Computed values

Calculations on D019 NbCo3 with PET-OMat-S (machine-learned potential) yield a volume per atom of 12.1 Å³/atom.

With GGA-PBE, we obtain for the (10-10) surface plane of Ca2PbF6 [P-3m1, No. 164] (13.9 Å slab) an ionisation energy of 6.73 eV.

Calculations on the (010) surface of PtNiSi2 [Pmc21] (22.9 Å film) with LDA yield an E_vac − EF of 4.97 eV.

With GGA-PBE, we obtain for ordered Hf0.75Zr0.25N [Pm-3m, No. 221] a density of states within about 0.4 eV of the Fermi energy of 0.307 states/eV per atom.

Calculations on ordered Sn0.25Ge0.75 [P-3m1, No. 164] with PET-OMat-S (machine-learned potential) yield a volume per atom of 27.0 Å³/atom.

Calculations on the (0 0 1) surface plane of MoFeP [Pnma, No. 62] (13.3 Å slab) with GGA-PBEsol (remark: doubtful) yield an average nearest-neighbour interatomic distance of 2.279 angstrom, a slab thickness between the outermost nuclei of 11.89 angstrom and a shortest interatomic distance of 2.194 angstrom.

Calculations on molybdenum-site chromium (Cr_Mo) in a sheet of ordered W0.5Mo0.5O2 (1/6 substitution) with r²SCAN (remark: doubtful) yield a calculated widest band gap in the vicinity of the Fermi level of 0.930 eV and a calculated HOMO-LUMO gap of 0.930 eV.

With SevenNet-0 (machine-learned potential), we obtain for a neutral C vacancy (next to 3 C and 1 Ge) in GeC7 [P-43m] (32-atom cell, Ge-rich) a ΔEf of 0.06 eV.

Calculations on the (0 1 0) surface plane of ordered In0.2Ga0.8P [Cm, No. 8] (7.8 Å slab) with GGA-PBEsol yield a surface formation energy of 0.80 J/m².

Calculations on Nb6AlGa [Pm-3] with PW91 yield a density of states within about 0.4 eV of the Fermi energy of 1.290 states/eV per atom and an energy of mixing ΔE_mix (reference states: Nb3Ga and Nb3Al, both in space group Pm-3n) of -3.646 meV atom⁻¹.

Calculations on the (10-10) surface plane of zinc(II) oxide (5.7 Å slab) with LDA yield a surface formation energy of 1.09 J/m².

With GGA-PBEsol, we obtain for MoFe2B4 [Immm, No. 71] a volume per atom of 8.1 Å³/atom. Experiment gives it a volume of 8.47 Å³/atom (diffraction).

Calculations on a neutral hafnium vacancy (V_Hf) in Ti2HfCN2 [Imm2, No. 44] (supercell size: 30 atoms, reference: pure elements) with GGA-PBEsol yield a ΔEf of 5.13 eV.

With GGA-PBEsol, we obtain for a neutral scandium vacancy (V_Sc) (site 2 of 2) in ordered Sc0.8In0.2N [R-3m, No. 166] (simulation box of 30 atoms) (remark: doubtful) a net spin magnetisation per cell of 0.948 μ_B.

With LDA+U, we obtain for a 2D sheet of ferric oxychloride [Pmmn, No. 59] (3L) (remark: not the ground state) a magnetic moment of 1.67 μ_B/atom.

With PBEsol+D3, we obtain for the (11-20) surface of AuCuSn2 [P-3m1] (8.5 Å film) an E_vac − EF of 4.42 eV.